crystal; symmetry; system; theory; remark; result; lab value
LiTlC; F-43m, #216; -; DFT-PBEsol; -; bulk modulus 82 GPa; -
ZrPtGe; P63mc, #186; -; DFT (LDA); -; volume 17.2 Å³/atom; ZrPtGe (Pnma): volume = 16.91 Å³/atom (295 K, diffraction)
InGa5P5Sb; P3m1, #156; ε_biax = -1.2% in the (0001) plane; DFT-r2SCAN; without LO-TO splitting; highest zone-center phonon frequency 384 cm-1; -
Ta3Ti3Ge2Si; P-62m; -; DFT-r2SCAN; doubtful; "resistivity from phonons at 300 K (in the basal plane) 111.9 μΩ cm; resistivity from phonons at 300 K (along c) 153.2 μΩ cm; electron-phonon coupling constant λ 0.418; electrons' mean free path at 300 K 2.511 nm"; -